Within PET-OMat-S (machine-learned potential), NiCu5Al2 (space group R-3m) is found to have a polycrystalline shear modulus in the Voigt-Reuss-Hill approximation of 32.91 GPa, an isotropic Young's modulus in the Voigt–Reuss–Hill (VRH) scheme of 91.62 GPa, a C11 of 248.1 GPa, a C12 of 106.9 GPa, a C13 of 70.33 GPa and a C33 of 281.8 GPa.

SrAg2O2 (space group I41/amd) was studied in MACE-MPA-0 (machine-learned potential), where its lowest optical phonon frequency at Γ (imaginary shown as negative) equals 12.62 cm-1.

Within SevenNet-l3i5 (machine-learned potential), GeSb2S4 (space group R-3m) (remark: without LO-TO splitting) is found to have a highest Γ-point phonon frequency of 361 cm-1.

Sn2CGe (space group R3m) was studied in PBE+SOC (remark: doubtful: it includes the strain energy of another functional's geometry), where its formation energy from the elements equals 0.66 eV per atom.

Within DFT (PBEsol), fluorite-type CoSi2 (space group Fm-3m) (+2.4% uniaxial strain along [111], other dimensions held) is found to have a D(E) averaged from about 0.2 eV below to about 0.2 eV above EF of 0.348 states/eV per atom, a mean carrier speed at the Fermi energy of 7.389 10⁵ m/s, an E_strain of 7.117 meV/atom and a uniaxial stress (+ tensile, − compressive) of 7.338 GPa.

Within DFT (PBEsol), Te2SnO6 (space group P2_1/c) (using the Te2TiO6 cell parameters) is found to have an avg. NN distance rNN of 1.918 Å and an average Sn-site bond length (6 nearest neighbors) of 2.056 Å.

Within DFT (PBE), Hf3N2O3 (space group Cmcm) (uniaxial [100] strain of -2.25%, laterally clamped) is found to have an average electron effective mass of 0.84 m_e.

Ba3SnTi2O9 (space group P4/mmm) (at 4 gigapascals) was studied in DFT (PBE), where its cell parameter a equals 4.045 Å, its unit cell dimension c equals 12.09 Å, its ρ equals 6.469 g/cm^3, its avg. NN distance rNN equals 2.162 Å, its d_min(Ba–first shell) equals 2.823 Å and its maximum distance from Ba to its first-shell neighbors equals 2.916 Å.

Within DFT (LDA), HfZrH4 (space group Fd-3m) (remark: doubtful: it includes the strain energy of another functional's geometry) is found to have an energy relative to the R-3m ordering of 2.963 meV/atom.

Ba2HfZrO6 (space group Fm-3m) (at 3 gigapascals) was studied in HSE06@PBE, where its theoretical direct band gap equals 5.215 eV.

Within revTPSS, TiCu (space group Amm2) (-2% uniaxial strain along [100]) is found to have a D(E) averaged from about 0.2 eV below to about 0.2 eV above EF of 1.018 states/eV per atom.

As measured, Ba2YInTe5 (Cmc21) has a volume of 35.49 Å³/atom (153 K, diffraction). Ba2YInTe5 (space group Cmc21) was studied in DFT (r2SCAN), where its V/N equals 37.2 A^3/atom.